Calculated properties

When BiTeF (P63mc, No. 186) is calculated with DFT (PBEsol), the lowest optical phonon at the zone centre (negative if imaginary) is 11.73 cm⁻¹, the mean electronic relative permittivity is 9.522 and the long-wavelength refractive index (mean over directions) is 3.086.

When FeLa3Sb (P4mm, No. 99) is calculated with optB88-vdW, the volume is 28.8 Å³/atom.

When lithium hydride (R3m, No. 160) (-3% biaxial strain parallel to (0001)) is calculated with rev-vdW-DF2, the volume is 7.7 Å³/atom. When unstrained LiH (Fm-3m) is measured, the volume is 8.45 Å³/atom (diffraction).

When PtPdIr8 (P4/m, No. 83) is calculated with HSE06 hybrid DFT, the lowest optical phonon at the zone centre (negative if imaginary) is 116.2 cm⁻¹.